| compound | space group | case | lab value | method | remark | result |
|---|---|---|---|---|---|---|
| Ag5 Mg1 Sr1 | - | (100)-oriented film, roughly 7 Å in thickness, outermost Ag sites occupied by Li | - | BLYP | - | DOS near E_F (about ±0.2 eV) 0.493 states/eV per atom |
| Mo1 S2 Se2 W1 | P2/m | freestanding sheet, 1 layer thick | - | MS1 | doubtful | ionization potential 6.0 eV |
| Ga1 In1 Sn2 Sr3 | Imm2 | - | - | DFT (PBEsol) | - | DOS near E_F (about ±0.4 eV) 0.356 states/eV per atom |
| Au3 Mg5 | I4/mcm | - | - | PET-OMat-S (machine-learned potential) | - | modulus of rigidity (Hill average) 19.07 GPa; modulus of elasticity (Hill average) 52.22 GPa; stiffness matrix element C11 111.4 GPa; stiffness matrix element C12 58.94 GPa; stiffness matrix element C13 35.04 GPa; stiffness matrix element C33 117.5 GPa |
| LaH2I | P-3m1 | sheet, 2 layers | - | N12-SX | - | ionization potential 6.3 eV |
| gamma-Ge3N4 | Fd-3m | - | - | DFT (r2SCAN) | - | V/N 10 Å3/atom |
| Mo1 S2 Se2 Te2 W2 | Cm | - | - | r2SCAN+D3(BJ) | - | formation energy from the elements -0.6 eV per atom |
| VSCl | C2/m | - | - | r2SCAN+D3(BJ) | - | formation energy from the elements -1.3 eV per atom |
| α-MoGe2 | - | - | volume = 15.65 Å³/atom (diffraction) | TPSS | - | V/N 16 Å3/atom |
| Cu11 In9 | P2/m | Cd-on-In substitution (site 1 of 5), 1/18 substitution | - | DFT (PBEsol) | - | substitution energy -0.1 eV |
| Bi3 In3 Se8 | R-3m | - | - | optB88-vdW | - | DOS near E_F (about ±0.4 eV) 0.250 states/eV per atom |
| Zn7SeTe6 | R3m | neutral Te vacancy (site 1 of 6), 42-atom cell, from the pure elements | - | PET-OMat-S+D3(BJ) (machine-learned potential) | - | E_form 3.1 eV |
| (11-20)-oriented La4 N2 O1 surface | R-3m | slab thickness = 9.1 Å | - | DFT (PBEsol) | - | specific surface energy 1.0 J/m2 |
| Au10 Ca1 Pd2 | P-1 | - | - | DFT (r2SCAN) | - | lattice constant a 5.633 Å; unit-cell edge length b 7.093 Å; lattice constant c 7.196 Å |
| In1 Ti4 | - | (010)-oriented film, ~8 Å slab cut parallel to {001} of the tetragonal parent structure, with Al occupying the outermost In sites | - | DFT (r2SCAN) | doubtful | E_vac − E_F 3.8 eV |
| Li1 Se2 Tl1 Zn1 | P3m1 | - | - | rVV10 | - | stiffness matrix element C13 23.55 GPa; stiffness matrix element C33 56.10 GPa; stiffness matrix element C44 20.61 GPa; VRH Poisson's ratio 0.285 |
| Al4 C6 Hf2 Zr1 | R3m | neutral Zr antisite on the Hf site (site 1 of 2), vs. pure elements, 52 atoms/cell | - | PET-OMAD-S (machine-learned potential) | - | E_form 0.1 eV |
| Ag2 Ru1 V1 | P4/nmm | - | - | PET-OMAD-S (machine-learned potential) | without LO-TO splitting | highest phonon wavenumber at q = 0 (without LO–TO splitting) 315 cm-1 |
| (010)-oriented O5 Ti1 W1 surface | Cm | slab thickness = 9.4 Å | - | DFT (PBEsol) | - | ionization potential 6.5 eV |
| (110)-oriented Co4 Fe1 Mn5 surface | P4/mmm | slab thickness = 4.0 Å | - | DFT (r2SCAN) | - | DOS near E_F (about ±0.2 eV) 0.468 states/eV per atom; near-E_F spin polarization -19.40 %; largest local spin magnetic moment μ_spin 4.111 Bohr magnetons |
| Cs1 H1 O1 | Pnma | - | Cs1 H1 O1 (Cmcm): formation enthalpy = -1.438 eV/atom (298.15 K) | r2SCAN+rVV10 | - | formation energy from the elements -1.5 eV per atom |
| HfGeS | P4/nmm | (100) surface, 5.4 Å film | - | DFT (PBEsol) | - | E_vac − E_F 4.4 eV |
| Al1 Cl1 H4 Na2 O4 | P4/nmm | - | - | HSEsol | - | calculated largest E_g near the Fermi energy 6.288 eV; calculated energy separation between the highest filled and lowest empty states 6.288 eV |
| (100)-oriented Ca1 Cl6 Cs1 Mn1 surface | C2 | slab thickness = 6.9 Å | - | PET-OMat-S (machine-learned potential) | - | specific surface energy 0.1 J/m2 |